DFT results

Crystal & Space group & System & Method & Volume [Å³/atom] & experiment \\
\hline
tetragonal LuSi$_{2}$NbO$_{8}$ & I$\bar{4}$m2, tetragonal & biaxially strained by -3% in the (001) plane & PBE & 10.7 & - \\
monoclinic ZrPtS$_{4}$ & P2/m, monoclinic & uniaxial strain ∥ [010]: -2% & PBE+D3(BJ) & 19.5 & - \\
hexagonal WCu$_{5}$ & P6$_{3}$22, hexagonal & pressure: 12 GPa & PET-MAD-S 1.6 (machine-learned potential) & 11.6 & - \\
tetragonal Mn$_{3}$Ru$_{3}$In$_{2}$C$_{2}$ & P$\bar{4}$m2, tetragonal & - & MACE-MPA-0 (machine-learned potential) & 13.3 & - \\
monoclinic IrNi$_{3}$GeSi$_{3}$ & Pm, monoclinic & - & PBEsol & 12.8 & - \\
CuAu-ordered AlInAs$_{2}$ & - & uniaxial strain ∥ [110]: +1.6% & PET-OMAD-S (machine-learned potential) & 25.5 & - \\
cubic YF$_{3}$ & Pm$\bar{3}$m, cubic & - & r2SCAN+SOC & 20.6 & YF3 (Pnma): volume = 11.96 Å³/atom (diffraction) \\
tetragonal ZrTaC$_{2}$ & P4/mmm, tetragonal & biaxially strained by -0.8% in the (001) plane & PBE & 11.9 & - \\